Q: What does r²SCAN+rVV10 give for KMn$_2$VS$_4$ (space group P2, no. 3)?
A: The V/N is 25.7 Å3/atom.

Q: What does r²SCAN+rVV10 give for FeC$_7$Br$_2$ (space group P2/m, no. 10)?
A: The V/N is 18.5 Å3/atom.

Q: What does r²SCAN+U give for NiFe2F6 (space group P1)?
A: The V/N is 12.8 Å3/atom.

Experiment gives CsSbF6 (R-3) a volume of 18.62 Å³/atom (diffraction).
Q: What does HSE06 give for CsSbF$_6$ (space group F$\bar{4}$3m, no. 216)?
A: The V/N is 26.3 Å3/atom.

Q: What does r2SCAN give for TaCoSi (space group Pnma, no. 62) (without spin polarization)?
A: The V/N is 13.0 Å3/atom.

Q: What does r2SCAN give for CsAgClF$_2$ (space group I4/mcm, no. 140)?
A: The V/N is 22.3 Å3/atom.

Task: estimate the r²SCAN+rVV10 result for Cs$_3$W$_5$S$_{10}$F$_3$ (space group C2, no. 5).
Answer: V/N 21.2 Å3/atom

Task: estimate the r2SCAN result for RuPtAl$_2$ (space group P4/mmm, no. 123).
Answer: V/N 13.7 Å3/atom

Task: estimate the r²SCAN+rVV10 result for LaThPN$_4$ (space group Pm, no. 6).
Answer: V/N 14.2 Å3/atom

Q: What does r2SCAN give for MgSiO$_2$(OH)$_2$ (space group Pm, no. 6)?
A: The V/N is 7.2 Å3/atom.

Q: What does r2SCAN give for In$_4$Sn$_3$O$_{12}$ (space group P$\bar{1}$, no. 2)?
A: The V/N is 12.2 Å3/atom.

Q: What does r²SCAN+U+rVV10 give for CuFeCl$_4$ (space group P$\bar{4}$2c, no. 112)?
A: The V/N is 23.5 Å3/atom.

Q: What does PBE give for Na$_3$H(OH)$_2$ (space group Ama2, no. 40)?
A: The V/N is 13.4 Å3/atom.

Measurements on Y6Pt13Al4 (Im-3m) find a volume of 18.30 Å³/atom (293 K, diffraction).
Q: What does r2SCAN give for Y$_6$Pt$_{13}$Al$_4$ (space group Im$\bar{3}$m, no. 229)?
A: The V/N is 18.6 Å3/atom.

Q: What does r2SCAN give for HfIrPt2 (space group R-3m)?
A: The V/N is 15.8 Å3/atom.

Q: What does r²SCAN+rVV10 give for K$_2$Po (space group Fm$\bar{3}$m, no. 225)?
A: The V/N is 47.6 Å3/atom.

Task: estimate the PBE result for Mn2CuAu3Al2 (space group Pn-3m).
Answer: V/N 15.6 Å3/atom

Q: What does r2SCAN give for CaIrO$_4$ (space group P2/c, no. 13)?
A: The V/N is 12.8 Å3/atom.

Measurements on Rb2NiF6 (Fm-3m) find a volume of 16.83 Å³/atom (diffraction).
Task: estimate the r2SCAN result for Rb2NiF6 (space group P-3m1).
Answer: V/N 15.3 Å3/atom

Q: What does r2SCAN give for Gd$_2$AuO$_3$F (space group P3m1, no. 156)?
A: The V/N is 15.9 Å3/atom.

Q: What does r2SCAN give for KAgZnF6 (space group R-3m)?
A: The V/N is 15.0 Å3/atom.

Task: estimate the r²SCAN+rVV10 result for Ru<sub>4</sub>FeHfGe<sub>2</sub> (space group R-3m).
Answer: V/N 14.0 Å3/atom

Q: What does PBE give for Li$_3$AgS$_2$ (space group Ibam, no. 72)?
A: The V/N is 17.5 Å3/atom.

Task: estimate the r²SCAN+D4 result for SiPH$_6$I (space group Pmn2$_1$, no. 31).
Answer: V/N 18.2 Å3/atom

Task: estimate the r2SCAN result for BeP$_3$ (space group I$\bar{4}$2d, no. 122).
Answer: V/N 16.1 Å3/atom

Experiment gives LiFe2F6 (P42nm) a volume of 11.34 Å³/atom (diffraction).
Q: What does r²SCAN+U give for LiFe$_2$F$_6$ (space group P2, no. 3)?
A: The V/N is 11.3 Å3/atom.

Q: What does r2SCAN give for Cs$_2$VAs$_2$ (space group Ibam, no. 72)?
A: The V/N is 36.5 Å3/atom.

Q: What does r²SCAN+rVV10 give for Li$_2$BaTe$_2$ (space group I4/mmm, no. 139)?
A: The V/N is 28.2 Å3/atom.

Task: estimate the r2SCAN result for CaReO$_3$ (space group Cmcm, no. 63).
Answer: V/N 13.8 Å3/atom

Experimentally, IrSn (P63/mmc) has a volume of 19.05 Å³/atom (diffraction).
Task: estimate the PBE result for IrSn (space group P2$_1$/m, no. 11).
Answer: V/N 19.7 Å3/atom

Q: What does r2SCAN give for Ba$_2$Mn$_2$ZnAs$_2$O$_2$ (space group I4/mmm, no. 139)?
A: The V/N is 19.5 Å3/atom.

Q: What does HSE06 give for LiAg$_2$FeF$_6$ (space group Fm$\bar{3}$m, no. 225)?
A: The V/N is 12.3 Å3/atom.